Computed values

crystal; symmetry; case; method; result; experiment
lutetium scandium indium nitride (LuScInN3); I4mm, #107; -; PET-MAD-S 1.6 (machine-learned potential); "shear modulus (Hill average) 130.6 GPa; Young's modulus (Hill average) 315.3 GPa; elastic constant C11 366.9 GPa; elastic constant C12 63.06 GPa; elastic constant C13 107.8 GPa; elastic constant C33 322.0 GPa"; -
NiAs-type palladium antimonide; -; -; MACE-MPA-0 (machine-learned potential); "shear modulus (Hill average) 27.84 GPa; Young's modulus (Hill average) 76.46 GPa; elastic constant C11 134.1 GPa; elastic constant C12 98.95 GPa; elastic constant C13 70.71 GPa; elastic constant C33 156.0 GPa"; -
half-Heusler BiNiY; -; -; PET-OMAD-S (machine-learned potential); "shear modulus (Hill average) 53.33 GPa; Young's modulus (Hill average) 132.9 GPa; elastic constant C11 178.8 GPa; elastic constant C12 41.70 GPa; elastic constant C44 45.06 GPa; Poisson's ratio (Hill average) 0.246"; -
rock-salt CaS; Fm-3m; -; GGA-PBEsol; "shear modulus (Hill average) 41.92 GPa; Young's modulus (Hill average) 102.5 GPa; elastic constant C11 139.0 GPa; elastic constant C12 23.02 GPa; elastic constant C44 33.67 GPa"; -
CuAu-ordered Ga0.5Al0.5N; -; +2.4% equibiaxial strain in (001); GGA-PBEsol; "shear modulus (Hill average) 108.9 GPa; Young's modulus (Hill average) 271.5 GPa; elastic constant C11 355.9 GPa; elastic constant C12 48.02 GPa; elastic constant C13 143.6 GPa"; -
vacancy-ordered double perovskite Cs2PtCl6; Fm-3m; -; GGA-PBEsol; "shear modulus (Hill average) 6.74 GPa; Young's modulus (Hill average) 16.96 GPa; elastic constant C11 18.94 GPa; elastic constant C12 8.09 GPa; elastic constant C44 7.79 GPa"; -
GaBNAs; P-6m2, #187; -1% equibiaxial strain in (0001); PBE+D3(BJ); "shear modulus (Hill average) 41.09 GPa; Young's modulus (Hill average) 105.6 GPa; elastic constant C11 417.4 GPa; elastic constant C12 167.8 GPa; elastic constant C13 4.62 GPa; elastic constant C33 30.64 GPa"; -
AlIn2P2As; I-4m2, #119; -; GFN1-xTB (tight binding); "shear modulus (Hill average) 22.72 GPa; Young's modulus (Hill average) 61.10 GPa; elastic constant C11 103.9 GPa; elastic constant C12 40.78 GPa; elastic constant C13 55.02 GPa; elastic constant C33 81.29 GPa"; -
K2PdBr4 (potassium tetrabromopalladate(II)); P4/mmm, #123; -; PET-OMAD-S (machine-learned potential); "shear modulus (Hill average) 6.90 GPa; Young's modulus (Hill average) 17.30 GPa; elastic constant C11 26.10 GPa; elastic constant C12 4.39 GPa; elastic constant C13 6.16 GPa; elastic constant C33 20.03 GPa"; -
In2BP3; I-4m2, #119; -; GGA-PBE; "shear modulus (Hill average) 40.05 GPa; Young's modulus (Hill average) 102.8 GPa; elastic constant C11 133.4 GPa; elastic constant C12 34.29 GPa; elastic constant C13 58.40 GPa"; -
bcc niobium; -; under 3 GPa pressure; PET-OMAD-S (machine-learned potential); "shear modulus (Hill average) 23.61 GPa; Young's modulus (Hill average) 67.45 GPa; elastic constant C11 208.9 GPa; elastic constant C12 131.8 GPa; elastic constant C44 16.80 GPa; Poisson's ratio (Hill average) 0.429"; "Nb (Im-3m) at ambient pressure: Young's modulus = 103 GPa (wire); Nb (bcc, Im-3m) at ambient pressure: shear modulus = 37.5 GPa, C11 = 247.4 GPa (single crystal, ultrasonic), C12 = 135 GPa, C44 = 28.2 GPa (single crystal, 298 K), Poisson's ratio = 0.39"
sphalerite (zinc sulphide); -; -; LDA; "shear modulus (Hill average) 37.00 GPa; Young's modulus (Hill average) 97.30 GPa; elastic constant C11 117.3 GPa; elastic constant C12 72.60 GPa; elastic constant C44 51.84 GPa"; shear modulus = 31.5 GPa (sphalerite, 298 K, isotropic average), Young's modulus = 87.6 GPa, C11 = 104.6 GPa (cubic, 293 K), C12 = 65.3 GPa (cubic, 293 K), C44 = 46.2 GPa (cubic ZnS structure)
RbO3I; R3m, #160; -; GGA-PBEsol; "shear modulus (Hill average) 18.26 GPa; Young's modulus (Hill average) 44.86 GPa; elastic constant C11 56.35 GPa; elastic constant C12 17.58 GPa; elastic constant C13 15.25 GPa; elastic constant C33 42.07 GPa"; -
AgI (silver iodide); F-43m, #216; -; GGA-PBEsol; "shear modulus (Hill average) 6.42 GPa; Young's modulus (Hill average) 18.12 GPa; elastic constant C11 38.80 GPa; elastic constant C12 31.91 GPa; elastic constant C44 9.73 GPa; highest zone-centre vibration of the computed cell 122.2 cm⁻¹"; AgI (β, P63mc): shear modulus = 4.4 GPa, Young's modulus = 12 GPa
tetragonal germania; -; -; GGA-PBEsol; "shear modulus (Hill average) 133.4 GPa; Young's modulus (Hill average) 335.4 GPa; elastic constant C11 296.0 GPa; elastic constant C12 172.1 GPa; elastic constant C13 166.8 GPa"; shear modulus = 150.9 GPa (rutile, 293 K, Hill average of single-crystal elastic constants, ultrasonic pulse), Young's modulus = 378 GPa (tetragonal), C11 = 337.2 GPa (single crystal, ultrasonics), C12 = 188.2 GPa (single crystal, ultrasonics), C13 = 187.4 GPa (single crystal, ultrasonics)
ZnSe; P63/mmc; -; GGA-PBEsol; "shear modulus (Hill average) 11.77 GPa; Young's modulus (Hill average) 33.71 GPa; energy relative to the wurtzite structure 267.2 meV/atom; Poisson's ratio (Hill average) 0.433"; ZnSe (F-43m): shear modulus = 29.1 GPa, Young's modulus = 67.2 GPa (polycrystal, 298 K, chemical vapour deposited), Poisson's ratio = 0.298 (isotropic average of measured elastic constants)